DFT results

With PET-MAD-S 1.6 (machine-learned potential), we obtain for ScAl₅N₆ (P4̄m2, No. 115) (-1.6% (110) biaxial strain) a volume of 10.9 A^3/atom.

With DFT-LDA, we obtain for CuPt-ordered GaAlAs₂ (R3m, No. 160) (under 1.5 GPa) a volume of 21.8 A^3/atom.

Calculations on Ga₅In₃N₈ (P3m1, No. 156) with r2SCAN meta-GGA yield a volume of 12.9 A^3/atom.

Calculations on Mo₄Si₂CN (P3̄m1, No. 164) with r²SCAN-L yield a volume of 12.7 A^3/atom.

Calculations on AgCu5Sn2 (Amm2) with DFT (PBEsol) yield a volume of 14.6 A^3/atom.

Calculations on BaSn₂O₃ (Imma, No. 74) with HSE06 hybrid DFT yield a volume of 21.6 A^3/atom.

With r2SCAN meta-GGA, we obtain for Ca₂Rh₃Ni (R3̄m, No. 166) a volume of 16.9 A^3/atom.

Calculations on Hf2RuN3 (Immm) with r²SCAN+rVV10 yield a volume of 11.0 A^3/atom.

With r2SCAN meta-GGA, we obtain for Zr₂N₂S (I4/mmm, No. 139) a volume of 20.6 A^3/atom. In experiments on Zr2N2S (P-3m1), the volume is 14.43 Å³/atom (diffraction).

Calculations on HfIr2B2 (I4/mmm) with r2SCAN meta-GGA yield a volume of 12.3 A^3/atom.

With PET-OMat-S (machine-learned potential), we obtain for Rb₂AuCl (Fm3̄m, No. 225) a volume of 35.3 A^3/atom.

Calculations on Zn₃ScS₄ (Cmmm, No. 65) with vdW-DF-C09 yield a volume of 16.6 A^3/atom.

With HSE06 hybrid DFT, we obtain for CuSc2O (R3m) (+3% biaxial strain in the (0001) plane) a volume of 15.3 A^3/atom.

Calculations on PtSeS (P2/m, No. 10) with r²SCAN+D3(BJ) yield a volume of 20.6 A^3/atom.

With r²SCAN+D3(BJ)-ATM, we obtain for TaPt₂Se₅Te (Cm, No. 8) a volume of 22.8 A^3/atom.

With DFT-LDA, we obtain for MgYZn₂Pb (I4̄m2, No. 119) a volume of 20.4 A^3/atom.

With PET-OMat-S (machine-learned potential), we obtain for Mg₃Zn₂O₅ (Immm, No. 71) (under 6 GPa) a volume of 9.5 A^3/atom.

With PET-OMat-S (machine-learned potential), we obtain for CoNi2Mn (R-3m) a volume of 10.8 A^3/atom.

With HSE06 hybrid DFT, we obtain for Cd4Zn3S5Te2 (R3m) (at 1.5 GPa) a volume of 24.9 A^3/atom.

Calculations on Rb3Cr3SeS5 (Cm) with r2SCAN meta-GGA yield a volume of 22.2 A^3/atom.

With MS-PBEl, we obtain for CaPdAl₆ (P4/mmm, No. 123) a volume of 19.6 A^3/atom.

With PET-OMAD-S (machine-learned potential), we obtain for Zr₂As (I4/mmm, No. 139) ([001] axis strained uniaxially by +2%) a volume of 19.4 A^3/atom.

With MACE-MPA-0 (machine-learned potential), we obtain for In3Al2P3As2 (Imm2) a volume of 25.1 A^3/atom.

Calculations on NbPt3 (Pm-3m) with PBEsol+SOC yield a volume of 15.4 A^3/atom. In the lab, NbPt3 (P21/m) shows a volume of 15.35 Å³/atom (diffraction).

Calculations on Na₂CuBi (Cmcm, No. 63) with r2SCAN meta-GGA yield a volume of 25.6 A^3/atom.

With r2SCAN meta-GGA, we obtain for SnPbGe₂ (Pmc2₁, No. 26) (+1.6% (001) biaxial strain) a volume of 31.1 A^3/atom.

Calculations on In₃AlAs₃Sb (Pmm2, No. 25) (under 0.5 GPa) with HSE06 hybrid DFT yield a volume of 28.2 A^3/atom.

Calculations on Au2Al3 (P-3m1) with HSE06 hybrid DFT yield a volume of 17.6 A^3/atom.

Calculations on KGaSbH (R3m, No. 160) with r2SCAN meta-GGA yield a volume of 25.6 A^3/atom.

Calculations on MgCd₄O₅ (I4/m, No. 87) with DFT (PBEsol) yield a volume of 12.3 A^3/atom.

Calculations on Al₂Nb₄MoW₅ (Cm, No. 8) with HSEsol yield a volume of 15.9 A^3/atom.

Calculations on ZrNi₂Sn (P6₃/mmc, No. 194) with DFT (PBEsol) yield a volume of 15.6 A^3/atom. As measured, ZrNi2Sn (Fm-3m) has a volume of 15.45 Å³/atom (diffraction).